Computed values

Crystal & Symmetry & System & Method & Formation energy from the elements [eV atom⁻¹] & experimental value \\
\hline
tetragonal ordered InAs$_{0.2}$P$_{0.8}$ & P4/mmm & - & r²SCAN+rVV10 & -0.1 & - \\
rhombohedral PtSe$_{2}$ & R-3m & - & r²SCAN+rVV10 & -0.4 & - \\
triclinic Cr$_{5}$VO$_{10}$ & P1 & - & r²SCAN+U & -2.3 & - \\
monoclinic Zr$_{4}$N$_{5}$ & C2/m & - & r2SCAN meta-GGA & -1.8 & - \\
monoclinic Zr$_{3}$TiN$_{5}$ & Cm & - & r2SCAN meta-GGA & -1.8 & - \\
orthorhombic CuAuSeO$_{4}$ & Imma & - & r²SCAN+rVV10 & -0.4 & - \\
CoGaNbO6 & P4_2nm, no. 102 & - & r²SCAN+U & -2.0 & - \\
LiAl2NbO6 & R3 & - & r2SCAN meta-GGA & -3.0 & - \\
orthorhombic V$_{3}$GaC & Cmcm & - & r2SCAN meta-GGA & -0.5 & - \\
RbBa5Nb2Te10 & I422 & - & r2SCAN meta-GGA & -1.4 & - \\
rhombohedral Fe$_{15}$ScO$_{24}$ & R-3 & - & r²SCAN+U & -1.8 & - \\
cubic NbMn$_{2}$ & Fd-3m & - & r²SCAN+rVV10 & 0.0 & NbMn2 (P63/mmc): formation enthalpy -45.2 kJ/mol (at 298 K, by drop calorimetry) \\
orthorhombic Ni$_{3}$SiO$_{5}$ & Pnma & - & r²SCAN+U & -1.8 & - \\
Ta2VO7 & Pnna & - & r²SCAN+U+rVV10 & -2.9 & - \\
tetragonal Cu$_{2}$Au$_{2}$O$_{3}$ & I4$_{1}$/amd & - & r²SCAN+rVV10 & -0.5 & - \\
cubic TiC & - & - & r2SCAN meta-GGA & -1.0 & formation enthalpy -183.4 kJ/mol (298 K) \\
trigonal NiHfSe$_{4}$ & P-3m1 & - & r²SCAN+rVV10 & -0.9 & - \\
tetragonal LaAl$_{2}$Si$_{2}$ & I4/mmm & - & r2SCAN meta-GGA & -0.4 & - \\
triclinic ZnGe$_{2}$P$_{2}$ & P1 & - & r²SCAN+rVV10 & -0.2 & - \\
triclinic Y$_{3}$TiO$_{6}$ & P-1 & - & r²SCAN+U & -3.7 & - \\
AlSi5B23 & P1 & - & r²SCAN+rVV10 & 0.0 & - \\
monoclinic ordered ZnTe$_{0.6}$Se$_{0.4}$ & C2 & - & r²SCAN+rVV10 & -0.6 & - \\
AuSb4P5 & P-1 & - & r²SCAN+rVV10 & 0.0 & - \\
cubic Sc$_{4}$MnRh$_{6}$Si$_{6}$ & Im-3m & no spin & r2SCAN meta-GGA & -1.0 & - \\
NbV2O6 & P21 & - & r²SCAN+U & -2.7 & - \\
Cu2Ni3S4 & C2 & - & r²SCAN+rVV10 & -0.3 & - \\
trigonal Sc$_{2}$B & P-3m1 & - & r2SCAN meta-GGA & -0.1 & - \\
Ag2IrGa & P2/m & - & r2SCAN meta-GGA & -0.1 & - \\
tetragonal Rh$_{2}$WO$_{6}$ & P4$_{2}$/mnm & - & HSE06 hybrid DFT & -1.4 & - \\
orthorhombic HfVB$_{4}$ & Pbam & - & r2SCAN meta-GGA & -0.8 & - \\
MnF3 & I41/a & - & r²SCAN+U & -2.8 & MnF3 (C2/c): formation enthalpy -1071.1 kJ/mol (298 K) \\
orthorhombic NiAl$_{2}$O$_{4}$ & Imma & - & r²SCAN+U & -2.7 & NiAl2O4 (Fd-3m): formation enthalpy -1915.9 kJ/mol (298 K) \\